fcc scandium dihydride
functional: SevenNet-0 (machine-learned potential)
volume: 9 Å³ per atom
measured: volume = 9.12 Å³/atom (diffraction)

Ag₅Au₃ [Pm, #6], +2% [100] uniaxial strain
functional: PBEsol
longest distance from Au to its first shell of neighbours: 2.950 Å
mean transverse strain: -0.763 %

alpha-magnesium sulphate, -1.5% equibiaxial strain in (001), other strain components zero
functional: r2SCAN
hole mass (harmonic mean over directions): 1.999 m_e
energy relative to the unstrained cell: 4.629 meV/atom
mean in-plane stress, positive in tension: -3.983 GPa

AlIn₂NAs₂ [P3m1, #156]
functional: PET-MAD-S 1.6 (machine-learned potential)
shear modulus (Hill average): 34.26 GPa
Young's modulus (Hill average): 89.26 GPa
elastic constant C11: 123.4 GPa
elastic constant C12: 48.51 GPa
elastic constant C13: 44.70 GPa
elastic constant C33: 158.7 GPa